{"formula": "HgCl (mercurous chloride)", "sg": "I4/mmm", "case": "+2% biaxial strain in the (100) plane, other dimensions held", "xc": "HSE06@PBE", "calculated minimum direct band gap [eV]": 3.650}
{"formula": "β-silicon nitride", "case": "started as P63/m", "experiment": "volume = 10.40 Å³/atom (295 K, diffraction)", "xc": "GGA-PBE", "volume per atom [Å^3/atom]": 11}
{"formula": "In5B3N8", "sg": "Cmm2", "xc": "PET-MAD-S 1.6 (machine-learned potential)", "volume per atom [Å^3/atom]": 11}
{"formula": "Mg3ZnO4", "sg": "R-3m", "xc": "r²SCAN", "calculated band gap [eV]": 3.8}
{"formula": "Ba3SrTa2O9", "sg": "P-3m1", "case": "-1% biaxial strain in the (11-20) plane", "xc": "GGA-PBEsol", "strain perpendicular to the (11-20) plane [%]": 0.747}
{"formula": "TiTaO4", "sg": "P-4m2", "case": "at 4.5 GPa", "xc": "CHGNet 0.3.0 (machine-learned potential)", "volume per atom [Å^3/atom]": 10}
{"formula": "ordered In0.5Ga0.5S", "sg": "P63mc", "xc": "HSEsol", "calculated band gap [eV]": 1.8}
{"formula": "HfSiO4", "sg": "P-421m", "case": "at 2.5 GPa", "experiment": "HfSiO4 (I41/amd) at ambient pressure: volume = 10.73 Å³/atom (diffraction)", "xc": "PET-MAD-S 1.6 (machine-learned potential)", "volume per atom [Å^3/atom]": 10}
{"formula": "TiSiO4 (titanium orthosilicate)", "sg": "Cmmm", "case": "+0.5% biaxial strain in the (001) plane", "xc": "rigid-ion Morse (force field)", "volume per atom [Å^3/atom]": 9}
{"formula": "AlN", "sg": "Fm-3m", "case": "+2.4% shear strain between [001] and [110]", "xc": "GGA-PBEsol", "average nearest-neighbor distance [Å]": 2.022, "minimum distance from N to its nearest neighbors [Å]": 2.022, "longest center-to-vertex distance in the N coordination polyhedron [Å]": 2.023}
{"formula": "ordered Hf0.25Ti0.75O2", "sg": "P2", "xc": "GLLB-SC", "calculated minimum direct band gap [eV]": 4.931}
{"formula": "Sr2Mn2O5", "sg": "Pbam", "case": "+1.5% biaxial strain in the (010) plane", "xc": "PBE+U", "remark": "not the ground state; doubtful: so small a gap may close between the k-points", "calculated band gap [eV]": 0.1}
{"formula": "ordered Mg0.25Zn0.75O", "sg": "P-43m", "case": "-3% uniaxial strain along [001]", "xc": "PET-MAD-S 1.6+D3(BJ) (machine-learned potential)", "E_strained − E_unstrained [meV atom⁻¹]": 1.498, "uniaxial stress (tension positive) [GPa]": -1.279}
{"formula": "ZnSnO3 (zinc metastannate)", "sg": "Cm", "xc": "GGA-PBEsol", "remark": "doubtful: it includes the strain energy of another functional's geometry", "formation enthalpy [eV/atom]": -1.3}
{"formula": "RhSBr", "sg": "Pmmn", "xc": "optB88-vdW", "volume per atom [Å^3/atom]": 22}
{"formula": "NiAs-type PtSn", "sg": "P63/mmc", "case": "-1% uniaxial strain along [11-20]", "experiment": "unstrained PtSn (P63/mmc): volume = 19.81 Å³/atom (diffraction)", "xc": "GGA-PBEsol", "volume per atom [Å^3/atom]": 20}